Computed values

| Formula | Space group | Case | Functional | Remark | Result | expt. |
|---|---|---|---|---|---|---|
| Cu$_3$Ni$_2$Co | P3m1, trigonal | gallium substitutional on nickel (Ga$_{Ni}$) (next to 6 Cu and 6 Ni), with 25% gallium | LDA | - | N(E) within ~0.4 eV of E$_F$ 0.832 states/eV per atom; near-E$_F$ spin polarization -40.76 %; total magnetization of the cell 4.157 Bohr magnetons; maximum local spin moment 1.571 Bohr magnetons | - |
| GaAlFe$_4$O$_8$ | F-43m, cubic | - | rSCAN | doubtful: it includes the strain energy of another functional's geometry | Fe$_2$AlO$_4$–Fe$_2$GaO$_4$ mixing energy (Fd-3m endmembers as reference) 0.266 meV per atom | - |
| WTa | Cmmm, orthorhombic | (010) surface, slab thickness = 18.5 Å | GGA-PBE | - | workfunction 4.75 eV | - |
| ZnCa$_2$N$_2$ | I4/mmm, tetragonal | neutral interstitial calcium (Ca$_{i}$), 25-atom simulation cell, with respect to the elemental phases | LDA | doubtful: it includes the strain energy of another functional's geometry | ΔE$_f$ 2.05 eV | - |
| Sn$_2$CuAgNi$_4$ | R-3m, rhombohedral | cobalt substitutional on nickel (Co$_{Ni}$) (next to 1 Ag, 3 Cu, 6 Ni and 4 Sn), 25% cobalt-substituted, +1.6% equibiaxial strain in (0001) ∥ cubic {111} | GGA-PBEsol | - | N(E) within ~0.4 eV of E$_F$ 0.743 states/eV per atom; near-E$_F$ spin polarization -21.25 %; total magnetization of the cell 0.919 Bohr magnetons; maximum local spin moment 0.755 Bohr magnetons | - |
| HfGe2SiO8 | P2 | neutral Ge vacancy (site 2 of 2), 24-atom cell, from the pure elements | r²SCAN+rVV10 | doubtful: it includes the strain energy of another functional's geometry | ΔE$_f$ 10.87 eV | - |
| AlRu$_2$Ta | P4/mmm, tetragonal | - | GGA-PBEsol | - | N(E) within ~0.2 eV of E$_F$ 0.230 states/eV per atom; average band velocity magnitude at E$_F$ 4.820 10⁵ m/s | - |
| L12 TiPt3 | Pm-3m | (111) surface, 13.5 Å film | GGA-PBEsol | - | workfunction 5.31 eV | work function 5.02 eV (single crystal, (111) face, ultraviolet photoelectron spectroscopy) |
| CsCl-type cobalt monosilicide | - | (110) surface, slab thickness = 9.7 Å | LDA | doubtful | workfunction 5.05 eV | CoSi (P213): work function 4.87 eV (polycrystal) |
| bcc elemental iron | - | (111) surface, slab thickness = 4.0 Å | PET-OMat-S (machine-learned potential) | - | surface energy σ 2.74 J m-2 | Fe (Im-3m): mean surface energy 1.95 J/m² |
| PdPtSi$_2$ | Pmn2$_1$, orthorhombic | zinc substitutional on platinum (Zn$_{Pt}$), with 12.5% zinc | GGA-PBE | - | N(E) within ~0.4 eV of E$_F$ 0.278 states/eV per atom | - |
| Pt3Au2Ag | Amm2 | - | r²SCAN+D3(BJ) | - | N(E) within ~0.2 eV of E$_F$ 0.423 states/eV per atom | - |
| MoWSe$_2$Te$_2$ | Cm, monoclinic | - | LDA | - | m$_h$* (harmonic average over directions) 1.450 mₑ | - |
| Ga$_4$TeSe$_2$S | P3m1, trigonal | neutral tellurium-on-sulfur antisite defect (Te$_{S}$), 32-atom simulation cell, with respect to the elemental phases | PBE+D3(BJ) | - | ΔE$_f$ 0.76 eV | - |
| Sc$_2$Ge$_2$S$_5$ | P-3m1, trigonal | - | r²SCAN+rVV10 | - | m$_h$* (harmonic average over directions) 0.392 mₑ | - |
| hafnium oxysulfide | P2$_1$3, cubic | (001) surface, slab thickness = 8.4 Å | HSE06@PBE | - | EA 2.46 eV | - |
| Mn3Ir | P63/mmc | - | GGA-PBE | - | N(E) within ~0.2 eV of E$_F$ 1.103 states/eV per atom | - |
| fcc elemental ruthenium | - | neutral vacancy (V$_{Ru}$), cell size N$_{atoms}$ = 27 | r²SCAN | - | N(E) within ~0.4 eV of E$_F$ 1.044 states/eV per atom | - |
| CsCNS | Pnma, orthorhombic | (100) surface, slab thickness = 15.9 Å | LDA | - | ionization potential (IP) 5.73 eV | - |
| TiReSi | P-62m | - | GGA-PBEsol | - | cell volume per atom 14.1 Å³/atom | - |
| CdBa$_3$F$_8$ | Pm, monoclinic | potassium substitutional on barium (K$_{Ba}$) (site 1 of 3), 1 in every 6 substituted | GGA-PBEsol | - | unit-cell parameter a 6.580 angstrom; cell length b 3.964 angstrom; lattice constant c 7.564 angstrom; doped-site bond distance d$_{avg}$, averaged over the 9 nearest neighbours 2.835 angstrom; volume change per atom -0.300 % | - |
| 3R-MoSSe | R3m | sheet, 1 layer | HSE06@PBE | doubtful | EA 3.15 eV | - |
| HfVO4 | P-421m | - | MACE-MPA-0 (machine-learned potential) | - | elastic stiffness coefficient c$_{44}$ 89.28 GPa; ν$_H$ 0.308; longitudinal sound velocity v$_l$ (polycrystalline) 6.804 km s⁻¹; polycrystalline shear wave velocity 3.581 km s⁻¹; Debye temperature derived from elastic moduli 527.5 K | - |
| HgMg$_2$SeTe$_2$ | I-4m2, tetragonal | bismuth substitutional on mercury (Bi$_{Hg}$), 1 in every 5 substituted | GGA-PBEsol | doubtful | substitution energy E$_{sub}$ 1.46 eV | - |